First-principles data

Compound  Symmetry  System  Method  Remark  Result  measured
HfFeP(100) surface  Pnma, no. 62  9.3 Å film  HSE06  -  work function 4.80 eV  -
GeNO2  Pm  neutral Ge vacancy (site 1 of 2), 32-atom cell  evGW0@r2SCAN  -  calculated E_gap (HOMO-LUMO) 3.739 eV  -
NbMo2Pt  Ama2, no. 40  -  HSE06  -  calculated bandgap energy 0.00 eV  -
Sc2NiGa  -  (110) film, about 9 Å thick (on the ordered crystal's own axes)  v2-sregTM  -  DOS near E_F (about ±0.2 eV) 0.802 states/eV per atom  -
PtPdNi2  -  (11-20) slab, about 8 Å thick, with Zn for the outermost Pd  HSE06  -  calculated bandgap energy 0.00 eV  -
K2SnBr4  C2/m  (100) surface, 6.2 Å film  HSE06  -  calculated bandgap energy 3.51 eV  -
Zn5STe4  Cm  Ga substituting for Zn (next to 4 Te), 1 in 25  r2SCAN  -  lattice parameter a 7.302 Å; cell length b 21.24 Å; unit cell dimension c 4.237 Å; average of the 4 shortest interatomic distances from the doping site 2.711 Å; ΔV/V (per-atom volumes) 0.810 %  -
Hf6CoZn2  P-62m, no. 189  -  BLYP  -  DOS near E_F (about ±0.4 eV) 1.128 states/eV per atom  -
CaSn2  R-3m, no. 166  -  r2SCAN  -  E_form -0.55 eV per atom  -
Ca2SnBiO6  R3  neutral Ca vacancy (site 1 of 2), 30-atom cell, from the pure elements  HSE06  doubtful: it includes the strain energy of another functional's geometry  defect formation energy 6.75 eV  -
VMoNi8  P4/m  -  SCAN  -  DOS near E_F (about ±0.4 eV) 1.176 states/eV per atom  -
ScZrTiAl  P4/nmm  (100) surface, 6.2 Å film  PBEsol  -  calculated bandgap energy 0.00 eV  -
barium sulfate (BaSO4)  Pnma, no. 62  (001) face, 10.7 Å film  LDA  -  electron affinity χ 0.94 eV  -
Ga3Al5PAs7  Pm, no. 6  neutral interstitial Ga (Ga(i)), 32-atom cell, from the pure elements  r2SCAN  -  defect formation energy 3.45 eV  -
Bi2Se2Te(100) surface  Immm, no. 71  6.4 Å film  r2SCAN  -  calculated bandgap energy 0.00 eV  bulk Bi2Se2Te (alloy, R-3m): band gap = 0.25 eV (ARPES at 10-80 K)
Sr3Cu2Ga7  C2/m  (100) surface, 13.7 Å film  optB88-vdW  doubtful  DOS near E_F (about ±0.2 eV) 0.386 states/eV per atom  -
Sr6AgIn  C2/m, no. 12  neutral H in an interstitial position (H(i)), 32-atom cell  optB88-vdW  -  DOS near E_F (about ±0.4 eV) 0.928 states/eV per atom  -
Si11C  P3m1  Ge substituting for C, 1 in 4  LDA  doubtful: it includes the strain energy of another functional's geometry  energy of substitution -2.91 eV  -
In2SnBr2I2  P-1, no. 2  -  HISS  -  calculated largest E_g near the Fermi energy 1.817 eV; calculated E_gap (HOMO-LUMO) 1.817 eV  -
Mg6Pt5Ag  P2/m  -  PBEsol  -  volume 15.7 Å^3/atom  -
MgCdZn4Te6  Pmm2, no. 25  neutral vacant Te site (VTe) (site 5 of 6), 24-atom cell, from the pure elements  PBEsol  -  defect formation energy 2.81 eV  -
VRuO3  P-1  (010) surface, 4.2 Å film  r2SCAN  -  γ_surf 1.42 J/m2  -
half-Heusler MgNiSb  -  Cd atom occupying a Mg lattice site (CdMg), 1 in 8  rSCAN  doubtful: it includes the strain energy of another functional's geometry  energy of substitution 0.95 eV  -
Sr4Ni3PdIn4  Pm, no. 6  -  PBEsol  -  volume 22.9 Å^3/atom  -
chalcopyrite CuBSe2(110) surface  I-42d, no. 122  9.3 Å film  WC  -  electron affinity χ 3.85 eV  -
Ti3Ge  Cmcm  (010) surface, 9.1 Å film  r2SCAN+SOC  -  work function 4.50 eV  -
Nb4SiBi2  I4/mcm, no. 140  -  GAM  -  DOS near E_F (about ±0.4 eV) 0.618 states/eV per atom  -
In3Ga3N4As2  Cm  -  TASK  -  DOS near E_F (about ±0.4 eV) 0.054 states/eV per atom  -
NbAuAl  P-6m2, no. 187  Ge atom occupying an Al lattice site (GeAl), 1 in 12  r2SCAN  -  energy of substitution 0.54 eV  -
pyrite-type palladium pernitride  -  Ti atom occupying a Pd lattice site (TiPd), 1 in 16  r2SCAN+D3(BJ)  -  energy of substitution -2.28 eV  -
Ge2CSn3Si2  Cm, no. 8  -  r2SCAN  -  E_form 0.29 eV per atom  -
MnP-type tungsten phosphide  -  Bi atom occupying a P lattice site (BiP), 1 in 16  HSE12s+SOC  -  DOS near E_F (about ±0.4 eV) 0.363 states/eV per atom  -